Simulation summary

r2SCAN run on antiperovskite Sr3PbO, +1% (110) biaxial strain finished: lowest zone-center optical phonon frequency (negative if imaginary) = 61.84 cm-1
SevenNet-0 (machine-learned potential) run on PbMnF6 (R-3) finished: lowest zone-center optical phonon frequency (negative if imaginary) = 72.43 cm-1
WC run on AlB2-type magnesium diboride finished: lowest zone-center optical phonon frequency (negative if imaginary) = 357.0 cm-1
r2SCAN run on AgTlSe (Pnma) finished: lowest zone-center optical phonon frequency (negative if imaginary) = 22.43 cm-1
PBEsol run on Au2AgInSb (P3m1) finished: lowest zone-center optical phonon frequency (negative if imaginary) = 62.59 cm-1
AM05 run on Na2AlGaS4 (I-4) finished: lowest zone-center optical phonon frequency (negative if imaginary) = 94.94 cm-1
PBEsol run on LuCuO2 (R-3m), under biaxial strain of +2% in the (10-10) plane, other dimensions fixed finished: lowest zone-center optical phonon frequency (negative if imaginary) = 108.5 cm-1
PBEsol run on ilmenite-type magnesium metasilicate, +1.5% [1-100] uniaxial strain, lateral dimensions fixed finished: lowest zone-center optical phonon frequency (negative if imaginary) = 272.9 cm-1, orientationally averaged electronic relative permittivity ε_r,∞ = 3.223, long-wavelength refractive index n_∞ averaged over polarisation directions = 1.795 [expt.: unstrained MgSiO3 (Pbca): electronic permittivity 2.66 (along c, 60 K, polarised infrared reflectance); unstrained MgSiO3 (enstatite): refractive index 1.66 (at 589 nm, single listed value)]